Task: estimate the DFT (PBEsol) result for Ti<sub>16</sub>Ga<sub>7</sub>C<sub>8</sub>Cl (P-6m2).
Answer: net magnetization 0.00 Bohr magnetons per atom

Task: estimate the DFT (r2SCAN) result for scheelite-type BaMoO4 (I41/a).
Answer: net magnetization 0.00 Bohr magnetons per atom

Q: What does DFT (r2SCAN) give for calcium hexafluorosilicate (CaSiF6) (R-3)?
A: The bulk modulus is 12 GPa.

Q: What does r²SCAN+rVV10 give for BaGeB<sub>2</sub>O<sub>6</sub> (I4/m)?
A: The V/N is 11.2 Å³/atom.

Q: What does PBEsol against the same mixture relaxed again give for Mg<sub>5</sub>Tc<sub>2</sub>N<sub>8</sub> (Pm) (compare: mixture)?
A: The E(compound) − E(competing-phase mixture) in PBEsol is 70 meV per atom.

Task: estimate the r²SCAN+rVV10 result for Cu<sub>2</sub>SiTe<sub>3</sub> (Cc).
Answer: net magnetization 0.00 Bohr magnetons per atom

Task: estimate the DFT (r2SCAN) result for uranyl metavanadate (UV<sub>2</sub>O<sub>8</sub>) (Pnma).
Answer: formation energy per atom -2.78 eV/atom

Task: estimate the DFT (r2SCAN) result for RhBi<sub>4</sub> (Im-3m).
Answer: V/N 29.7 Å³/atom

Q: What does r²SCAN+rVV10 give for ZrSnO<sub>3</sub> (R-3)?
A: The formation energy per atom is -2.70 eV/atom.

Q: What does DFT (r2SCAN) give for ScTi<sub>3</sub>C<sub>3</sub>N (P4/nmm)?
A: The net magnetization is 0.00 Bohr magnetons per atom.

Q: What does r²SCAN+rVV10 give for the (001) surface of Pd8BiS (I4/mmm)?
A: The surface energy σ is 0.30 J/m².

Q: What does DFT (r2SCAN) give for CoN2 (Pnnm)?
A: The V/N is 7.6 Å³/atom.

Q: What does DFT (r2SCAN) give for Nb5Ga3Al18 (Cmmm)?
A: The calculated bandgap is 0.00 eV.

Task: estimate the r²SCANh result for Na<sub>4</sub>RuIr<sub>3</sub>Ge<sub>4</sub> (P-42m).
Answer: calculated bandgap 0.00 eV

Q: What does DFT (r2SCAN) give for tetragonal gadolinium molybdate(201)?
A: The E<sub>ads</sub>(H) on an anion is 0.51 eV.

Q: What does DFT (r2SCAN) give for Mn3Fe3SiBP (P-6)?
A: The net magnetization is 1.64 Bohr magnetons per atom.

Q: What does a learned potential, on a structure that the potential relaxed and DFT didn't give for Sr<sub>5</sub>HgP<sub>2</sub>F (I4/mcm)?
A: The volume after relaxation with a machine-learning interatomic potential instead of DFT is 28.53 Å³/atom, the ΔE<sub>f</sub> with both energy and relaxation from an ML potential instead of DFT is -1.478 eV/atom and the machine-learned force field energy above the hull of competing phases (MLFF-optimised geometry, not optimised by DFT) is 48 meV per atom.

Q: What does DFT (r2SCAN) give for PtSi<sub>2</sub> (Pa-3)?
A: The formation energy per atom is -0.26 eV/atom.

Q: What does r²SCAN+rVV10 give for cesium oxalate (Cs<sub>2</sub>C<sub>2</sub>O<sub>4</sub>) (Pbam)?
A: The ρ<sub>calc</sub> is 4.06 g/cm³ and the energy of cohesion is 5.26 eV/atom.

Task: estimate the G0W0 from r²SCAN (with r²SCAN's spin-orbit coupling added) result for Hg<sub>2</sub>Cd<sub>3</sub>SeS<sub>4</sub> (I-4m2).
Answer: calculated G0W0+SOC direct band gap 1.04 eV and smallest vertical gap minus band gap by single-shot GW including spin-orbit effects 0.00 eV

Task: estimate the r²SCAN+rVV10 result for Rb<sub>3</sub>BAs<sub>2</sub> (Immm).
Answer: V/N 34.5 Å³/atom
Measurements on Rb3BAs2 (C2/c) find a volume of 34.62 Å³/atom (diffraction).

Q: What does DFT (r2SCAN) give for Ti<sub>4</sub>Pt<sub>15</sub>Bi (R-3m)?
A: The bulk modulus is 205 GPa.

Q: What does DD-RSH-CAM with spin-orbit coupling give for chalcopyrite lithium aluminum telluride?
A: The calculated DD-RSH-CAM minimum direct gap minus fundamental gap is 0.00 eV.

Q: What does r²SCAN+rVV10 give for Ga2Al4As6H (P1)?
A: The ρ<sub>calc</sub> is 4.08 g/cm³, the energy of cohesion is 3.57 eV/atom and the Fermi-level density of states is 0.165 per eV per atom.

Task: estimate the DFT (r2SCAN) result for the (110) surface plane of rubidium niobate (RbNbO<sub>3</sub>) (P4mm) (remark: may be polar).
Answer: surface energy σ 2.09 J/m²

Task: estimate the the study of doping limits (r²SCAN, against HSE06's band edges) result for Li<sub>6</sub>Mg<sub>6</sub>In<sub>6</sub>Te<sub>17</sub>Se (P1).
Answer: CBM energy minus n-type Fermi-level pinning energy 0.92 eV, p-type doping limit relative to the valence band maximum 0.82 eV and lesser of the p-type doping limit above E<sub>V</sub> and the n-type doping limit below E<sub>C</sub> 0.82 eV

Q: What does DFT (r2SCAN) give for Ti<sub>2</sub>Pt<sub>3</sub>AlGe<sub>3</sub> (P3m1)?
A: The modulus of rigidity (G) is 51 GPa and the elastic modulus is 137 GPa.

Task: estimate the DFT (r2SCAN) result for Fe<sub>15</sub>Co<sub>12</sub>Cu<sub>2</sub>Ga<sub>3</sub> (R-3m).
Answer: V/N 11.8 Å³/atom

Q: What does DFT (r2SCAN) give for CsAlGeO<sub>4</sub>(110) (Pma2) (remark: perhaps lowered by a distortion)?
A: The surface energy σ is 0.92 J/m².

Q: What does r²SCAN0 give for BeAl<sub>15</sub>Hf<sub>7</sub>AsO<sub>40</sub> (P1)?
A: The net magnetization is 0.00 Bohr magnetons per atom.

Q: What does DFT (r2SCAN) give for Sc<sub>13</sub>N<sub>15</sub> (I4mm)?
A: The calculated lowest direct bandgap is 0.29 eV.

Task: estimate the r²SCAN+rVV10 result for Y4ZrN4F2 (P-3m1).
Answer: bulk modulus 135 GPa